A15 Ta3Sb by DFT-PBE → crystal density 14.84 g/cm^3, atomization energy per atom 6.87 eV per atom, N(EF) 0.31 per eV per atom
MnCoSi2 (P21) by r²SCAN+rVV10 → largest site-resolved magnetic moment 1.76 μ_B, spontaneous magnetization 0.54 T, spin polarization ratio at the Fermi energy (absolute value) 68 %, energy gain of the FM state over the most stable alternative spin configuration 15 meV per magnetic atom
orthorhombic Cd2MgS3 (Cmc21, #36) by r²SCAN+rVV10 → bulk elastic modulus 62 GPa
orthorhombic Be2Na2AsP (Pmma, #51) by HSEsol → theoretical minimum direct band gap 2.11 eV, crystal density 2.91 g/cm^3, decomposition energy (negative if stable) 5 meV per atom
monoclinic PbGeTeS (Pc, #7) by DFT-PBE → crystal density 6.50 g/cm^3, decomposition energy (negative if stable) 37 meV per atom, atomization energy per atom 3.34 eV per atom
triclinic ordered Si3I3.5Br3.5 (P1, #1) by r²SCAN+D4 → crystal density 3.57 g/cm^3, decomposition energy (negative if stable) 24 meV per atom
orthorhombic Bi2ZnRb4 (C2221, #20) by DFT-HSE06 → theoretical bandgap energy 0.91 eV
SrNi2GeP (P4/nmm) by DFT-r2SCAN → magnetization M 0.00 μB per atom
monoclinic Fe2O5P (C2/c, #15), double counting: following, kelvin: 600 by PBEsol+DMFT at 600 K, paramagnetic → paramagnetic DMFT band gap 4.2 eV, largest long-time local moment (z component, paramagnetic DMFT) 4.8 μ_B, maximum DMFT instantaneous local moment √⟨m_z²⟩ 4.79 μ_B
monoclinic MgNaCsO2 (C2/c, #15) by DFT-r2SCAN → magnetization M 0.00 μB per atom
YbSbO4 (Pnc2) by DFT-HSE06 → formation energy -2.27 eV per atom
orthorhombic perovskite CeBaO3 (Pnma, #62) by DFT-r2SCAN → formation energy -3.33 eV per atom [expt.: formation enthalpy = -1690 kJ/mol (298.15 K, solution calorimetry in HCl + KI)]